Calculated properties

Cs1 Lu7 S11 in Cmce (after r2SCAN+rVV10 structural relaxation) was studied in G0W0 from r2SCAN, where its theoretical direct gap Eg^dir equals 3.50 eV.
Electron transport in Au1 Ge1 La1 in P63mc was studied in r2SCAN+SOC (remark: The undoped crystal's own electrons and holes change the coefficient by 10 μV/K or more up to 10²¹ per cm³ at 300 K, up to 10²¹ at 600 K and up to 10²¹ at 900 K, and the second set's often at heavier doping and lower temperature too. Those values hang on the overlap, and on giving electrons and holes the same relaxation time. r2SCAN can close a real gap), where its thermoelectric power at 600 K and a carrier density of 1e+18 cm⁻³ equals -8 uV/K.
Within r2SCAN+SOC, Al6 Co1 Ir5 in Cmmm is found to have a magnetocrystalline anisotropy constant of 0.46 MJ/m³ and a magnetocrystalline anisotropy (MCA) of 0.45 meV per magnetic atom.
Within DFT-r2SCAN, Ba1 F1 Mn1 Sb1 in P4/nmm is found to have a TN of 173 K, a mean-field estimate of the ordering temperature of 745 K, a magnon band width of 84 meV and a highest magnon speed of 23 km/s. Experiment gives it a Néel temperature of 272 K (by neutron diffraction, on a powder).
Within DFT-r2SCAN, BaLa2Ru in R3m is found to have a number of electrons in occupied 4d states per Ru atom of 7.5 and a mean energy of the filled ruthenium 4d states measured from the Fermi level of -1.74 eV.
Within DFT-r2SCAN, La3 Mg3 Y2 in Immm is found to have an average Bader charge of Y of 0.21 e.
amorphous In14Sb10Te76 was studied in r2SCAN with HSE06's shift, where its theoretical band gap energy by the Tauc method equals 0.831 eV and its RI at 1550 nm equals 4.109.
Within DFT-r2SCAN, MgAu3Zn3 in R-3 is found to have an unsigned quadrupole coupling constant (QCC) of Au of 231 MHz and a frequency of the uppermost Au NQR line of 118 MHz.
Within r2SCAN+SOC, C18H12Br2MnN6 in P-1 is found to have an orbital magnetic moment of manganese with spins along [−0.87 1 0.37] of 0.013 μB and an orbital magnetic moment of manganese with spins along [1 0.70 0.35] of 0.007 μB.
Within DFT-r2SCAN, Ba1 Ga4 Ir2 Pd1 in R-3m is found to have a Vzz(Ir) of 2.02 ×10²¹ V/m² and a quadrupole asymmetry parameter for iridium of 0.00.
Within DFT-r2SCAN, a neutral carbon vacancy in Ba2 C2 F3 O6 Y1 in Pbcn (C-rich chemical potentials) is found to have a formation energy before relaxation of 10.06 eV and a change in net magnetic moment of 0.0 μB.
the Ga0.0625In0.9375Sb/Al0.8125In0.1875Sb heterojunction, (110) orientation, at the in-plane lattice constant of In0.5Al0.5Sb was studied in HSE06+SOC, where its Ev(first layer) - Ev(second layer) equals 0.428 eV and its theoretical band gap of the first layer equals 0.141 eV.